crystal	space group	case	theory	atomic volume [Å³/atom]	experiment
RhCo2	C2/m	-1% uniaxial strain along [010]	DFT (PBEsol)	11.5	-
sigma-phase Ta2Al	-	at a pressure of 2.5 GPa	DFT (r2SCAN)	16.8	-
LaYAl2O6	R32, rhombohedral	-	PET-MAD-S 1.6 (machine-learned potential)	10.5	-
TaNbO5	Immm, orthorhombic	at a pressure of 1.5 GPa	AM05	13.7	-
PtTa4C4Sn	P3m1, trigonal	at a pressure of 1.5 GPa	LAK	16.2	-
Sn4Ge3Si5	Cm, monoclinic	at a pressure of 8 GPa	DFT (r2SCAN)	24.3	-
wurtzite SiGe	P63mc	-	MACE-MPA-0 (machine-learned potential)	21.9	-
hcp Y	-	-	PET-OMAD-S (machine-learned potential)	31.3	volume = 33.79 Å³/atom (diffraction)
CsRbGe2Cl6	P4/mmm, tetragonal	-	MACE-MPA-0 (machine-learned potential)	30.3	-
MgScAlO4	R3m, rhombohedral	under uniaxial strain of -0.8% in the [11-20] direction	rigid-ion Morse (force field)	10.7	-
MnO	I-4m2	+1.5% biaxial strain in the (001) plane	DFT (LDA)	11.4	unstrained MnO (Fm-3m): volume = 10.96 Å³/atom (diffraction)
Na2PtCl6	Fm-3m	-	DFT (LDA)	22.0	-